Computed values

Crystal, Symmetry, Case, Functional, Remark, Result, lab value
KLaO2, R-3m, under an applied pressure of 7.5 GPa, PBE0@PBE, -, calculated bandgap energy 5.94 eV, -
Sc3NiCu2, Cmmm, "(001) biaxial strain, ε = +3%", PBEsol, -, lowest zone-center optical phonon frequency (negative if imaginary) 29.55 cm-1, -
NbW, Cmmm, -, r²SCAN, -, bulk resistivity at room temperature 5.3 μΩ-cm, -
Hf2Ge, I4/mcm, applied [001]–[110] shear of +3%, r²SCAN, -, lowest zone-center optical phonon frequency (negative if imaginary) 92.32 cm-1, -
ordered NbGa0.5Al1.5, R-3m, -, HSE06, -, volume 15.5 Å³/atom, -
RaSnF6, R-3, -, HSE06+BSE, -, electron–hole binding energy of the lowest direct excitonic state 2.384 eV; E_X (lowest bright state) 5.882 eV; refractive index n at 589 nm with electron-hole interaction 1.566, -
AgTlInAlF6, F-43m, -, PBEsol, -, direction-averaged optical dielectric constant 3.506; isotropically averaged refractive index n(λ → ∞) 1.872; refractive index difference n_e − n_o 0.000, -
CaZn4Te5, I-4m2, -, LDA, -, m_e* 0.11 mₑ, -
PbCdSTe, Cm, -, PBEsol, -, lowest zone-center optical phonon frequency (negative if imaginary) 30.87 cm-1, -
MoP2, C2/m, -, r2SCAN+D3(BJ), -, calculated bandgap energy 0.00 eV, "MoP2 (orthorhombic Cmc21): band gap 0 eV (metallic, no gap)"
ordered Mg0.75Hg0.25Te, P-43m, under an applied pressure of 8 GPa, PBEsol, -, calculated min. direct gap 1.412 eV, -
AlSc3Ru2, P4/mmm, -, HSE06, doubtful: it includes the strain energy of another functional's geometry, formation energy -0.75 eV per atom, -
AgCu4, I4/m, -, PET-OMAD-S (machine-learned potential), without LO-TO splitting, maximum zone-center phonon frequency (no LO-TO splitting) 219 cm-1, -
Li2O, Fm-3m, uniaxially strained by +3% along [001], PBEsol, -, static relative permittivity 7.9, "Li2O (Fm-3m): static permittivity 8.06 (by infrared reflectivity, on a single crystal)"
MnCo2Ni2, C2/m, -, PBEsol, -, mean Ni–neighbor distance (12 nearest neighbors) 2.459 Å; mean Co–neighbor distance (12 nearest neighbors) 2.456 Å, -
Al2GaB2P5, Cm, -, HISS, -, harmonic mean of the directional hole effective masses 0.416 mₑ; G_Hill 82.85 GPa; modulus of elasticity (Hill average) 201.0 GPa; highest Gamma-point phonon wavenumber of the calculated cell 732.6 cm-1; formation energy referenced to the Imm2 phases of Al3B2P5 and Ga3B2P5 -1.398 meV atom⁻¹; polycrystalline Poisson's ratio ν (Hill average) 0.213, -
Ti2HfGa5, I4mm, at the lattice parameters of Sc2HfGa5, r²SCAN, -, "near-Fermi-level density of states (DOS, window half-width ≈ 0.2 eV) 0.564 states/eV per atom", -
TaRuCoMg, F-43m, on the lattice of TaRuCoZn, HSE06, -, total magnetic moment per atom 0.02 μ_B/atom, -
CsRbLi3Br5, Cm, -, LDA, -, calculated min. direct gap 4.322 eV, -
Cd4Mg2Se3STe2, C2, -, PBEsol, -, B_0 47 GPa, -
Ni2In3Sn, Fmm2, -, PBEsol, doubtful, formation energy referenced to the I4/mcm phases of NiIn2 and NiSn2 -7.465 meV atom⁻¹, -
CaRh2Zn2B, P4/mmm, -, HISS, -, B_0 122 GPa, -
Pt2CuAl, Cmmm, -, LDA, -, "near-Fermi-level density of states (DOS, window half-width ≈ 0.2 eV) 0.287 states/eV per atom; mean Fermi velocity ⟨v_F⟩ 7.774 10⁵ m/s; total energy with respect to the I4/mmm structure 52.26 meV atom⁻¹", -
C, Fd-3m, uniaxially strained by +1.2% along [111], r2SCAN+D4, -, calculated bandgap energy 4.33 eV, "unstrained C (diamond, Fd-3m): band gap 5.47 eV (300 K)"
In2SeBrCl3, Fmm2, -, HSE06, -, theoretical density 3.500 g/cm3; ⟨d_NN⟩ 2.717 Å; unit-cell parameter a 8.581 Å; b lattice parameter 10.64 Å; cell parameter along the c axis 10.28 Å; nearest-neighbor distance averaged over Cl atoms 2.439 Å, -
Ba10LaMg, I4/mmm, -, r²SCAN, -, volume 57.7 Å³/atom, -
Ge5C3, Cm, -, HSE06, -, volume 14.3 Å³/atom, -
NbS2, C2/m, -, rev-vdW-DF2, -, volume 18.9 Å³/atom, -
V2SiGe, P21, -, PET-OMAD-S (machine-learned potential), -, B_0 171 GPa, -
SrAg2S2, P-3m1, -, PBEsol, without LO-TO splitting, maximum zone-center phonon frequency (no LO-TO splitting) 260 cm-1, -
MgGe3S2Se2, R-3m, -, HISS, doubtful, m_e* 0.27 mₑ, -
Mg2AlSi, Amm2, -, HISS, -, calculated bandgap energy 0.00 eV, -